First-principles data

| Compound | Space group | System | expt. | Theory | Remark | Result |
|---|---|---|---|---|---|---|
| GeSc₂Se₂Te₂ | No. 119 | +2% (001) biaxial strain | - | mBJ | - | computed bandgap 0.81 eV |
| MoP | P-6m2 | -2.4% biaxial strain in the (0001) plane | - | DFT-PBEsol | - | electronic DOS in a window of about ±0.2 eV centered on the Fermi energy 0.348 states/eV per atom; average vF 6.850 10⁵ m/s; energy relative to the unstrained structure 21.11 meV/atom; mean in-plane stress (negative in compression) -10.07 GPa |
| H₆Mg₂Os | No. 225 | +3% (111) biaxial strain | - | DFT-r2SCAN | - | computed bandgap 3.68 eV |
| W2Ti2S7Se | Pm | - | - | r²SCAN+rVV10 | doubtful: it includes the strain energy of another functional's geometry | heat of formation -1.10 eV/atom |
| cubic K3Bi | Fm-3m | +1% uniaxial strain along [110] | unstrained K3Bi (P63/mmc): volume 45.17 Å³/atom (diffraction) | rev-vdW-DF2 | - | cell volume per atom 40.8 Å^3/atom |
| GeO₈Si₂Sn | No. 1 | +1.2% (001) biaxial strain | - | rigid-ion Morse (force field) | - | cell volume per atom 17.3 Å^3/atom |
| BaSnHf2O6 | Pmm2 | +1.6% biaxial strain in the (001) plane | - | DFT-r2SCAN | doubtful | reciprocal of the direction-averaged inverse hole effective mass 2.076 mₑ; energy relative to the unstrained structure 6.402 meV/atom |
| BiSbSe2Te | - | sheet, -2% biaxial strain in its plane | - | DFT-r2SCAN | without LO-TO splitting | maximum zone-center phonon frequency (no LO-TO splitting) 198 cm-1 |